{"formula": "NbMoB₂", "sg": "Amm2, No. 38", "xc": "PBE", "net magnetic moment μ [μ_B/atom]": 0.00}
{"formula": "CoFeO3(OH)", "sg": "C2/m", "xc": "r²SCAN+rVV10", "net magnetic moment μ [μ_B/atom]": 0.57}
{"formula": "Y₂CoTiO₆", "sg": "P2₁/c, No. 14", "xc": "r²SCAN+U", "net magnetic moment μ [μ_B/atom]": 0.00}
{"formula": "Th₂RhAuPb₂", "sg": "P6₃mc, No. 186", "xc": "r2SCAN", "net magnetic moment μ [μ_B/atom]": 0.00}
{"formula": "CsHgBi", "sg": "P3₁21, No. 152", "xc": "PBE", "net magnetic moment μ [μ_B/atom]": 0.00}
{"formula": "Rh₃CuBe₂", "sg": "P4/mmm, No. 123", "xc": "r2SCAN", "net magnetic moment μ [μ_B/atom]": 0.00}
{"formula": "Sc₂RhSn₆", "sg": "Cmmm, No. 65", "xc": "r2SCAN", "net magnetic moment μ [μ_B/atom]": 0.00}
{"formula": "Mn₂CuH₅", "sg": "Imm2, No. 44", "xc": "r2SCAN", "net magnetic moment μ [μ_B/atom]": 0.75}
{"formula": "WPN₃", "sg": "P6̄2m, No. 189", "xc": "r2SCAN", "remark": "the magnetic order is undecided", "net magnetic moment μ [μ_B/atom]": 0.12}
{"formula": "CsCoO2", "sg": "Immm", "xc": "r²SCAN+U", "net magnetic moment μ [μ_B/atom]": 0.00}
{"formula": "Tl3Fe2Br2Cl7", "sg": "C2/m", "xc": "r²SCAN+U+rVV10", "net magnetic moment μ [μ_B/atom]": 0.00}
{"formula": "Mg3Bi2", "sg": "R32", "xc": "PBE", "net magnetic moment μ [μ_B/atom]": 0.00}
{"formula": "AgFeCl₃", "sg": "C222₁, No. 20", "xc": "r²SCAN+rVV10", "net magnetic moment μ [μ_B/atom]": 0.00}
{"formula": "Li₃Yb₃BiSb₂", "sg": "P6̄2m, No. 189", "xc": "r2SCAN", "net magnetic moment μ [μ_B/atom]": 0.00}
{"formula": "MoP2", "sg": "Cmc21", "xc": "r2SCAN", "net magnetic moment μ [μ_B/atom]": 0.00}
{"formula": "Ni₆CoO₇", "sg": "R3m, No. 160", "xc": "r²SCAN+U", "net magnetic moment μ [μ_B/atom]": 0.00}
{"formula": "Ti₆GaSn", "sg": "P3̄m1, No. 164", "xc": "PBE", "net magnetic moment μ [μ_B/atom]": 0.00}
{"formula": "Ni₃B (trinickel boride)", "sg": "Pnma, No. 62", "xc": "PBE", "net magnetic moment μ [μ_B/atom]": 0.00}
{"formula": "ZnTaWO₆", "sg": "Cmmm, No. 65", "xc": "r2SCAN", "net magnetic moment μ [μ_B/atom]": 0.00}
{"formula": "Dy₂CuO₄", "sg": "I4/mmm, No. 139", "xc": "r2SCAN", "remark": "4f moments left out", "net magnetic moment μ [μ_B/atom]": 0.00}
{"formula": "Y₂NiAl₄Si₂", "sg": "I4/mmm, No. 139", "xc": "r2SCAN", "net magnetic moment μ [μ_B/atom]": 0.00}
{"formula": "Li5Mg2Ge", "sg": "P4/mmm", "xc": "HSE06", "net magnetic moment μ [μ_B/atom]": 0.00}
{"formula": "K₂NiP₂", "sg": "Cmcm, No. 63", "xc": "r²SCANh", "net magnetic moment μ [μ_B/atom]": 0.00}
{"formula": "CsLuCd₃Te₅", "sg": "R3m, No. 160", "xc": "r2SCAN", "net magnetic moment μ [μ_B/atom]": 0.00}
{"formula": "LaOsIrSi2", "sg": "I-4m2", "xc": "PBE", "net magnetic moment μ [μ_B/atom]": 0.00}
{"formula": "MoTcCl₇", "sg": "C2/m, No. 12", "xc": "r²SCAN+U", "net magnetic moment μ [μ_B/atom]": 0.00}
{"formula": "D019 Fe3Sn", "sg": "P63/mmc", "measured": "net moment 1.7 μB/atom (at 2 K, by SQUID magnetometry, on a single crystal)", "xc": "r2SCAN", "net magnetic moment μ [μ_B/atom]": 2.00}
{"formula": "LiGaH4", "sg": "I-4", "xc": "r2SCAN", "net magnetic moment μ [μ_B/atom]": 0.00}
{"formula": "ferroelectric RDP (rubidium dihydrogen phosphate)", "xc": "r²SCAN+rVV10", "net magnetic moment μ [μ_B/atom]": 0.00}
{"formula": "Ca₃Ge", "sg": "Pnma, No. 62", "xc": "r2SCAN", "net magnetic moment μ [μ_B/atom]": 0.00}
{"formula": "Y₂RhTl₈", "sg": "P4/mmm, No. 123", "xc": "r2SCAN", "net magnetic moment μ [μ_B/atom]": 0.00}
{"formula": "LiGdSiTe₄", "sg": "Pnma, No. 62", "xc": "r2SCAN", "remark": "the magnetic order is undecided", "net magnetic moment μ [μ_B/atom]": 0.00}